Crystal; Space group; Case; Functional; Remark; Result; expt.
MgVF5; C2/c; -; DFT-LDA; -; net moment 0.29 μB per atom; -
Sn7Ge4Si; P3m1; -; r2SCAN meta-GGA; -; density of states within about 0.4 eV of the Fermi level 0.094 states/eV per atom; -
Fe6CN2; P-31m; at 5 GPa; DFT (PBEsol); -; net moment 0.90 μB per atom; -
triclinic Be₂SnGePAs₃; #1; -; r2SCAN meta-GGA; -; hole mass (harmonic mean over directions) 0.219 m_e; -
trigonal Cr₄Zn₂CN; #164; -; PET-OMat-S (machine-learned potential); -; lowest optical phonon at the zone centre (negative if imaginary) 82.42 cm⁻¹; -
orthorhombic Sr₂Pd₂Al; #43; -; r2SCAN meta-GGA; -; volume 24.7 Å³ per atom; volume = 24.52 Å³/atom (293 K, diffraction)
hexagonal TiFe₆Ge₄Si₂; #191; under uniaxial strain of +3% in the [11̄00] direction, other dimensions fixed; DFT (PBEsol); doubtful; "density of states within about 0.4 eV of the Fermi level 0.978 states/eV per atom; largest spin moment on one atom 1.469 μB; energy relative to the unstrained cell 10.77 meV/atom; uniaxial stress, positive in tension 8.761 GPa"; -
Ti6P3Se4S2; C2/m; -; rev-vdW-DF2; -; energy of formation -1.24 eV per atom; -